First-principles data

CHgN₂ (P2₁/c) by r²SCAN+rVV10 → shortest distance from N to its first shell of neighbours 1.187 Å, longest distance from N to its first shell of neighbours 1.281 Å
NiPtRu₂ (Cmmm), (100) in-plane biaxial strain of +0.8% by HSE03 → volume 13.3 Å³/atom
AlIrMnPt (F4̄3m) by r2SCAN meta-GGA → density of states within about 0.2 eV of the Fermi level 0.310 states/eV per atom, mean Fermi velocity 5.921 10⁵ m/s, largest spin moment on one atom 3.994 μB
Rb2CsKAg4Te4 (C2/m) by PET-OMat-S (machine-learned potential) (remark: without LO-TO splitting) → highest zone-center phonon 135 cm-1
BaCO3 (R3m), +0.5% biaxial strain in the (0001) plane by OFR2 → calculated smallest direct gap 4.904 eV
Ge₂Ni₃Pd₃Si (P6̄2m) by MACE-MPA-0 (machine-learned potential) → formation energy -0.51 eV/atom
PbTe₂Zn (P4̄m2) by BLYP → highest zone-centre vibration of the computed cell 132.5 cm⁻¹
ZnGa2GeN4 (Pmm2) by r2SCAN meta-GGA → lowest optical phonon at the zone centre (negative if imaginary) 133.7 cm⁻¹, mean lattice thermal conductivity at 300 K 62.56 W/(m K), mean lattice thermal conductivity at 300 K with a single isotope of each element 68.09 W/(m K)
PbSe₂Zn (I4̄2d) by DFT (PBEsol) (remark: doubtful) → static dielectric constant 38.1
BiIn₄S₄Sb₃ (P1) by rVV10 → electron effective mass 0.13 m_e
ordered Sn₀.₂₅Ge₀.₇₅Se₀.₇₅Te₀.₂₅ (Pm) by rVV10 → volume 27.5 Å³/atom
Au₂BaO₂ (I4₁/amd) by r2SCAN meta-GGA → lowest optical phonon at the zone centre (negative if imaginary) 26.16 cm⁻¹
AsCl₄P₃Te₄ (P3m1) by PBEsol+D3 (remark: doubtful: it relaxed to a cell whose proportions differ from the given one's by over 8%) → formation energy -0.31 eV/atom
ordered In₀.₂₅Ga₀.₇₅Sb (R3m) by HSE06 hybrid DFT → calculated smallest direct gap 0.341 eV [expt.: In0.25Ga0.75Sb (alloy, F-43m): band gap = 0.5 eV (polycrystal, 300 K, electrical and optical)]
1T-HfS2 (P-3m1), +1% uniaxial strain along [1-100] by M11-L → calculated band gap 1.36 eV [expt.: unstrained HfS2 (P-3m1): band gap = 2.0 eV (indirect)]
ordered Sc₀.₄In₀.₄Al₀.₂N (R3m), at a pressure of 2 GPa by DFT (PBEsol) → calculated smallest direct gap 2.279 eV
ordered SnS₁.₅Te₀.₅ (C2/m) by r²SCAN+D3(BJ) → highest zone-centre vibration of the computed cell 313.0 cm⁻¹
Cu2HgI4 (P-42m) by PET-OMAD-S (machine-learned potential) → volume 32.2 Å³/atom [expt.: volume = 32.40 Å³/atom (diffraction)]
Sr2HfZrO6 (I4/m) by SevenNet-l3i5 (machine-learned potential) → volume 14.2 Å³/atom
CdLiNaO₄Ti (I4̄), (001) in-plane biaxial strain of +1.5% by r²SCAN+D3(BJ) → mean electronic relative permittivity 3.384, long-wavelength refractive index (mean over directions) 1.840, birefringence (extraordinary less ordinary index) 0.041
Heusler Fe₂SnTi (Fm3̄m), [001]–[110] shear strain: +5.4% by HSE06 hybrid DFT → calculated smallest direct gap 1.393 eV, energy relative to the unstrained cell 18.37 meV/atom, shear stress 8.220 GPa
V2In (I4/mmm), +3% uniaxial strain along [001] by r2SCAN meta-GGA → resistivity from phonons at 300 K (in the basal plane) 12.34 μΩ cm, resistivity from phonons at 300 K (along c) 86.02 μΩ cm, electron-phonon coupling constant λ 0.285, electrons' mean free path at 300 K 7.263 nm
BaCuMg (P4/nmm) by rVV10 → calculated band gap 0.00 eV
ordered Mg₀.₂₅Hg₀.₅Zn₀.₂₅Te (P4̄m2), at the lattice parameters of CdHg₂ZnTe₄ by DFT (PBEsol) → lowest optical phonon at the zone centre (negative if imaginary) 23.26 cm⁻¹